Computed values

We ran r2SCAN+SOC on Ca2PtNi3 [R-3m] and found that its atomic volume is 15.9 Å³/atom.

We ran HSEsol on In2BiSb [P4mm] and found that its atomic volume is 28.6 Å³/atom.

When LiAg3O2 [Amm2] is calculated with PBEsol, the atomic volume is 13.5 Å³/atom. Experimentally, LiAg3O2 (Ibam) has a volume of 14.10 Å³/atom (diffraction).

When Zr3TiS8 [R-3m] is calculated with PET-OMAD-S+D3(BJ) (machine-learned potential), the atomic volume is 20.1 Å³/atom.

We ran r2SCAN on Co2NbSi2 [I4/mmm] (+2.4% biaxial strain in the (100) plane) and found that its atomic volume is 12.9 Å³/atom.

We ran r2SCAN on TaRu3 [P63/mmc] and found that its atomic volume is 14.5 Å³/atom.

We ran r2SCAN on Ba2Zr2AsP [Imma] and found that its atomic volume is 32.8 Å³/atom.

We ran r2SCAN on CuAu-ordered AgInSe2 [P-4m2] and found that its atomic volume is 28.0 Å³/atom. Measurements on AgInSe2 (I-42d) find a volume of 27.27 Å³/atom (diffraction).

When chi-WCo3 ((10-10) biaxial strain, ε = -3%) is calculated with BEEF-vdW (remark: doubtful), the atomic volume is 11.2 Å³/atom. Experiment gives unstrained WCo3 (P63/mmc) a volume of 11.69 Å³/atom (diffraction).

When Rb2MgGeTe4 [I-42m] is calculated with MACE-MPA-0 (machine-learned potential), the atomic volume is 37.8 Å³/atom.

We ran HSE06 on Ta8Al [I4/mmm] (+1% biaxial strain in the (001) plane) and found that its atomic volume is 18.0 Å³/atom.

We ran PBEsol on K2SrSnTe4 [I-42m] ([100] axis strained uniaxially by +1.5%) and found that its atomic volume is 35.3 Å³/atom.

When CoCu2In2 [P3m1] is calculated with PBEsol, the atomic volume is 15.9 Å³/atom.

When MgPb3Sn2Se6 [P3m1] is calculated with PBEsol, the atomic volume is 26.4 Å³/atom.

We ran r2SCAN on stannite Cu2HgSiTe4 [I-42m] (+1.6% uniaxial strain along [100]) and found that its atomic volume is 28.1 Å³/atom.

We ran PBEsol on Au4CuIn [C2/m] and found that its atomic volume is 16.8 Å³/atom.

We ran PBEsol on KTl2Br3 [Immm] and found that its atomic volume is 35.2 Å³/atom.

We ran PBEsol on VMo2CrO6 [R3] (at 2 GPa) and found that its atomic volume is 9.6 Å³/atom.

We ran r2SCAN+rVV10 on CoNiAl4 [P4/mmm] and found that its atomic volume is 14.8 Å³/atom.

We ran PET-OMat-S (machine-learned potential) on TiSi3C4 [R3m] and found that its atomic volume is 11.2 Å³/atom.

We ran WC on GaN ((10-10) biaxial strain, ε = +1%) and found that its atomic volume is 11.7 Å³/atom. In the lab, unstrained GaN (P63mc) shows a volume of 11.52 Å³/atom (diffraction).

When TaIr4Al5 [P4/mmm] is calculated with HSE06, the atomic volume is 13.9 Å³/atom.

When MgB2S4 [I4/m] is calculated with LDA, the atomic volume is 16.2 Å³/atom.

We ran PET-MAD-S 1.6 (machine-learned potential) on Zn2Ge2P3Sb [C2] ([010] axis strained uniaxially by -1.2%) and found that its atomic volume is 21.7 Å³/atom.

When Ru [R-3m] is calculated with rev-vdW-DF2, the atomic volume is 13.7 Å³/atom. Experiment gives Ru (P63/mmc) a volume of 13.55 Å³/atom (diffraction).

We ran r2SCAN on CuNbO3 [C2/m] ((001) biaxial strain, ε = +2%) and found that its atomic volume is 14.2 Å³/atom. As measured, unstrained CuNbO3 (C2/m) has a volume of 13.54 Å³/atom (diffraction).

When Ta2AuSi [P4/mmm] is calculated with LDA, the atomic volume is 15.5 Å³/atom.

When Cd6Zn2SSe7 [P3m1] is calculated with PBEsol, the atomic volume is 26.2 Å³/atom.

We ran HSE06 on AlAsO4 [I-4] (+3% biaxial strain in the (001) plane) and found that its atomic volume is 17.6 Å³/atom. Experiment gives unstrained AlAsO4 (P3121) a volume of 13.68 Å³/atom (diffraction).

When VSn [P6/mmm] is calculated with PET-OMat-S (machine-learned potential), the atomic volume is 19.9 Å³/atom.

When Ir2Au [I4/mmm] is calculated with r2SCAN+SOC, the atomic volume is 15.3 Å³/atom.

When Sr2ScBiO6 [R-3] is calculated with optB88-vdW, the atomic volume is 14.1 Å³/atom.